Computed values

PBEsol gives 15R-silicon carbide (+1.2% biaxial strain in the (0001) plane) a static dielectric constant of 11. When unstrained SiC (15R, R3m) is measured, the static permittivity is 9.7 (in the basal plane). PBEsol gives LiS₂Sc (R3̄m) (-3% biaxial strain in the (0001) plane, other dimensions held) a static dielectric constant of 18. PBE+D3(BJ) predicts that 3R-molybdenum diselenide has a static dielectric constant of 15. In the lab, MoSe2 (2H, P63/mmc) shows a static permittivity of 17.8 (in the basal plane, infrared reflectivity). PBEsol gives gamma-P3N5 (Imm2) (+2.4% biaxial strain in the (001) plane, other dimensions held) a static dielectric constant of 11. Measurements on P3N5 (amorphous) find a static permittivity of 4.4 (film, 298 K, plasma-deposited, independent of frequency). PBEsol gives KLaTe₂ (R3̄m) a static dielectric constant of 13. PBEsol gives O₄SiSn (Cmmm) (+1.5% biaxial strain in the (010) plane, other dimensions held) a static dielectric constant of 14. PBE predicts that SeTeZn₂ (P4̄m2) (remark: doubtful) has a static dielectric constant of 12. r2SCAN gives Al2ScN3 (P3m1) (on the lattice of Al2GaN3) a static dielectric constant of 9. PBE gives AlN (F-43m) a static dielectric constant of 9. In the lab, AlN (F-43m) shows a static permittivity of 8.07 (film, from the ellipsometric dielectric function). r2SCAN+D3(BJ) predicts that wurtzite AlP (P63mc) has a static dielectric constant of 10. As measured, AlP (zincblende, F-43m) has a static permittivity of 9.8 (298 K). r2SCAN predicts that HZO (HfZrO₄) (I4̄m2) (+1.5% shear strain between [110] and [001]) has a static dielectric constant of 14. In experiments on Hf0.5Zr0.5O2 (alloy, mixed orthorhombic/tetragonal), the static permittivity is 36 (298 K, 10 nm ALD film, oxygen-rich (10 s ozone dose), 1 kHz, zero bias, small-signal capacitance). PBEsol predicts that rock-salt LiCl (Fm-3m) (+4.5% biaxial strain in the (110) plane) has a static dielectric constant of 20. As measured, unstrained LiCl (Fm-3m) has a static permittivity of 11.05 (static). PBE gives BGaP₂ (P3m1) (remark: doubtful) a static dielectric constant of 11. PBE predicts that α-gallium(III) nitride (-1.2% biaxial strain in the (11-20) plane) has a static dielectric constant of 11. Experimentally, unstrained GaN (wurtzite, P63mc) has a static permittivity of 9. PBEsol gives GeHf₂O₈Si (I4̄) a static dielectric constant of 16. PBEsol gives rubidium fluorosilicate (Rb₂SiF₆) (Fm3̄m) (-0.5% uniaxial strain along [111]) a static dielectric constant of 5.